DFT results

layered hexagonal NSc
functional: PBE
remark: without LO-TO splitting
ω_max(Γ): 497 cm^-1
expt.: NSc (Fm-3m): highest zone-centre phonon 340.7 cm⁻¹ (film, spectroscopic ellipsometry)